DFT results

Compound & Symmetry & Case & Functional & Theoretical band gap [eV] & experiment \\
\hline
Rb2Li2SiO4 & P-1 & - & DFT-HSE06 & 5.73 & - \\
CuHg2InSe4 & Pmn21 & - & DFT-HSE06 & 0.26 & - \\
Al3LiNi4 & P4/mmm, #123 & - & DFT-r2SCAN & 0.00 & - \\
IrO6Y3 & R-3, #148 & - & PBE0 & 4.70 & - \\
O32ReSe7Te8 & P1, #1 & - & DFT-r2SCAN & 1.44 & - \\
O40Sn3Ti16V & P1, #1 & - & DFT-HSE06 & 3.19 & - \\
AlHfNi & P-62m, #189 & - & r2SCAN+rVV10 & 0.00 & - \\
thortveitite-type indium germanate & C2/m, #12 & - & DFT-HSE06 & 3.89 & band gap 4.43 eV \\
K2MgTe2 & Ibam, #72 & - & DD-r2SCANH with spin-orbit coupling & 4.16 & - \\
O9ScV3 & P2_1/m, #11 & non-spin-polarized & DFT-HSE06 & 1.95 & - \\
ordered Mg0.5Hg0.5SiP2 & I-4, #82 & - & DFT-HSE06 & 2.18 & - \\
Cl6SrTl4 & R-3c, #167 & - & DFT-HSE06 & 4.37 & - \\
Nb4O18Ra2Ti3 & P2_1/c, #14 & - & DFT-HSE06 & 4.30 & - \\
Al2GeN4Zn & I-42m, #121 & - & DFT-r2SCAN & 3.34 & - \\
LiNi2P2 & I4/mmm & - & DFT-r2SCAN & 0.00 & - \\
pyrochlore indium disilicate & - & - & DFT-HSE06 & 3.71 & - \\
In4K2O7 & P-31m, #162 & - & DFT-HSE06 & 2.97 & - \\
orthorhombic SrSnO3 & Pnma & - & DD-r2SCANH with spin-orbit coupling & 4.81 & optical gap 3.88 eV (298 K, direct allowed, undoped sample, UV-visible absorption) \\
CaLa4O13Si3 & P6_3, #173 & - & DFT-HSE06 & 6.49 & - \\
MgN3Ta2 & P6_3/mcm, #193 & start: HSE06 & GW (G0W0@HSE06) & 0.17 & - \\
BCuS2 & I-42d, #122 & - & DD-r2SCANH with spin-orbit coupling & 2.79 & optical gap 3.61 eV (at an unstated temperature, by diffuse reflectance, on a powder) \\
ZnAlON & Pca21 & - & evGW0 & 4.66 & - \\
BGGS (BaGa2GeS6) & P1, #1 & - & G0W0 with spin-orbit coupling & 4.38 & BaGa2GeS6 (R3): band gap 3.37 eV \\
germanium (Ge) & P4_32_12, #96 & - & DFT-HSE06 & 0.94 & - \\